Q: What does DFT-r2SCAN give for Bi₂O₃ in P3̄m1 (3 GPa)?
A: The V/N is 15 Å^3/atom.
Experiment gives Bi2O3 (P-421c) at ambient pressure a volume of 16.91 Å³/atom (diffraction).